{"compound": "rhombohedral AgHS", "space_group": "R3m", "method": "r²SCAN", "crystallographic density D_x [g/cm^3]": 4.50, "ΔE vs. competing phases [meV/atom]": 31, "cohesive energy (E_coh) [eV/atom]": 2.84}
{"compound": "Cs3AuO", "space_group": "Pm-3m", "method": "r²SCAN+rVV10", "formation energy from the elements [eV/atom]": -0.8}
{"compound": "Ba2AcAu3Si3", "space_group": "P3m1", "method": "r²SCAN+rVV10", "V/N [Å3/atom]": 26}
{"compound": "orthorhombic La2NBr2Cl", "space_group": "Ibam", "system": "temperature: 300", "method": "Boltzmann equation in PET-MAD, on a structure that the potential relaxed and DFT didn't", "mean LTC at room temperature (phonon Boltzmann equation, machine-learned force field) [W/m-K]": 1.55, "highest principal lattice thermal conductivity at room temperature from the Peierls–Boltzmann equation with a machine-learned force field [W/m-K]": 2.79, "MLIP-BTE phonon thermal conductivity at room temperature, minimised over all directions [W/m-K]": 0.84, "lattice thermal conductivity anisotropy ratio κ_max/κ_min at room temperature (BTE, machine-learned potential)": 3.33, "direction-averaged LTC in the isotopically pure limit at room temperature (MLP-based phonon BTE) [W/m-K]": 1.57, "avg. phonon linewidth/frequency (300 K, BTE, ML potential) [%]": 3.1}
{"compound": "trigonal Mn2NH", "space_group": "P-3m1", "method": "r²SCAN", "highest magnetic moment on any atom [μ_B]": 3.05, "magnetization [T]": 0.00, "magnitude of the spin polarization at the Fermi level [%]": 0.0, "energy by which FM order is favored over the best competing order [meV per magnetic atom]": -205}
{"compound": "Zn4Al4Mo3O16", "space_group": "P63mc", "method": "r²SCAN with independent particles and HSE06's gap, at long wavelengths", "IPA birefringence Δn(0) in the static limit": 0.225, "zero-frequency IPA refractive index n(0)": 2.23}
{"compound": "β′-MoO3", "space_group": "P21/c", "method": "r²SCAN", "optical permittivity ε_opt": 5.60, "experiment": "MoO3 (Pnma): electronic permittivity = 5.7"}
{"compound": "cubic TcPoS", "space_group": "F-43m", "method": "GGA-PBEsol", "ratio of the resistivity along the least conductive direction to that along the most conductive": 1.00, "phonon-limited resistivity along the most conductive direction at room temperature [μΩ-cm]": 27.89, "resistivity of a square wire of width 8 nm at room temperature [μΩ-cm]": 120.3}
{"compound": "orthorhombic LiLaCdSb2", "space_group": "Cmc21", "method": "r²SCAN+rVV10", "crystallographic density D_x [g/cm^3]": 6.10, "ΔE vs. competing phases [meV/atom]": 35, "cohesive energy (E_coh) [eV/atom]": 3.40}
{"compound": "monoclinic Na2SnO2", "space_group": "C2/c", "method": "the Bethe-Salpeter equation (on r²SCAN's bands)", "S_1 exciton binding energy (BSE) [eV]": 0.587, "first bright exciton energy above S_1 [meV]": 0.000, "energy of the first non-dark singlet exciton relative to the lowest singlet [meV]": 0.000, "total oscillator strength of the lowest bright exciton [per nm³]": 3.24, "first bright exciton's oscillator strength in its most strongly absorbed polarisation [per nm³]": 9.7, "E(S_1) − E(T_1) [meV]": 362.2}
{"compound": "trigonal YZnGa", "space_group": "P-3m1", "method": "r²SCAN", "V/N [Å3/atom]": 20}
{"compound": "triclinic LiBrO3·H2O", "space_group": "P1", "system": "wavelength: 532", "method": "crystal optics for second-harmonic generation (r²SCAN's bands, shifted to HSE06's gap)", "birefringence (λ = 532 nm)": 0.164, "minimum phase-matchable second-harmonic wavelength λ_SH [nm]": 233}
{"compound": "cubic ThPb3", "space_group": "Pm-3m", "method": "r²SCAN", "V/N [Å3/atom]": 29, "experiment": "volume = 28.61 Å³/atom (diffraction)"}
{"compound": "YSiB3O8", "space_group": "P212121", "method": "r²SCAN", "ν of the strongest IR band within 770–1250 cm⁻¹ [cm⁻¹]": 938, "fraction of the full-spectrum IR intensity in the strongest line between 770 and 1250 cm⁻¹ [%]": 9, "band strength A of the most intense infrared absorption within 770–1250 cm⁻¹ [km/mol per formula unit]": 1159, "volume-normalised total infrared band strength in the range 770–1250 cm⁻¹ [km/mol per Å³]": 64.79}
{"compound": "monoclinic MgP4", "space_group": "P21/c", "method": "r²SCAN+rVV10", "crystallographic density D_x [g/cm^3]": 2.52, "ΔE vs. competing phases [meV/atom]": -111, "cohesive energy (E_coh) [eV/atom]": 3.60, "experiment": "density = 2.56 g/cm³ (CdP4 type, powder, directly measured density)"}
{"compound": "rhombohedral Na2TaNbO6", "space_group": "R3", "method": "r²SCAN+rVV10", "formation energy from the elements [eV/atom]": -2.8}
{"compound": "LiSi2N3", "space_group": "Cmc21", "method": "rev-vdW-DF2", "net spin moment [μB/atom]": 0.0}
{"compound": "trigonal Au2In3", "space_group": "P-3m1", "method": "r²SCAN", "V/N [Å3/atom]": 23}
{"compound": "NbOCl3", "space_group": "Ama2", "method": "r²SCAN", "crystallographic density D_x [g/cm^3]": 2.51, "cohesive energy (E_coh) [eV/atom]": 4.52, "experiment": "NbOCl3 (P42/mnm): density = 3.05 g/cm³"}
{"compound": "tetragonal LaPd2As2", "space_group": "I4/mmm", "method": "r²SCAN", "electron-phonon resistivity at 300 K [μΩ-cm]": 41}
{"compound": "Ti6MoGe", "space_group": "I4/mmm", "method": "r²SCAN", "highest magnetic moment on any atom [μ_B]": 1.01, "magnetization [T]": 0.48, "magnitude of the spin polarization at the Fermi level [%]": 3, "energy by which FM order is favored over the best competing order [meV per magnetic atom]": 24.9}
{"compound": "hexagonal RbCaIrH6", "space_group": "P63mc", "method": "r²SCAN", "remark": "without LO-TO splitting", "top zone-centre optical mode [cm⁻¹]": 2078}
{"compound": "monoclinic CuZnSn3P5", "space_group": "C2", "method": "r²SCAN+rVV10", "m*_DOS,e [mₑ]": 0.07, "m*_e along the lightest axis [mₑ]": 0.07, "effective electron mass m_n* in the direction of largest mass [mₑ]": 0.09, "energy separation to the next conduction band at the CBM [eV]": 0.44, "hole DOS mass [mₑ]": 0.58, "hole effective mass in the lightest direction [mₑ]": 0.15}
{"compound": "BaPt2Bi2", "space_group": "I4/mmm", "method": "GGA-PBEsol", "formation energy from the elements [eV/atom]": -0.5}